First-principles data

1. AuRbS₂O₈ (No. 2): GGA-PBEsol volume 15.2 A^3/atom [experiment: volume = 14.54 Å³/atom (diffraction)]
2. Zr₅Se₄ (No. 87), +2% uniaxial strain along [110]: PET-MAD-S 1.6 (machine-learned potential) volume 22.6 A^3/atom
3. GaYO₃ (No. 99): HSE06+D3 volume 12.3 A^3/atom
4. CrNb₆ (No. 12), +1% biaxial strain in the (010) plane: GFN1-xTB (tight binding) volume 17.6 A^3/atom
5. Pd₄ZrHf₃Ge₄ (No. 8): PET-OMat-S (machine-learned potential) volume 17.7 A^3/atom
6. Cd₃PbSeTe₃ (No. 25): r²SCAN volume 36.4 A^3/atom
7. Sb₂Te₃ (No. 167): r²SCAN volume 36.3 A^3/atom [experiment: Sb2Te3 (R-3m): volume = 31.97 Å³/atom (302 K, diffraction)]
8. Bi₂FeSrO₆ (No. 146): PET-OMat-S (machine-learned potential) volume 15.2 A^3/atom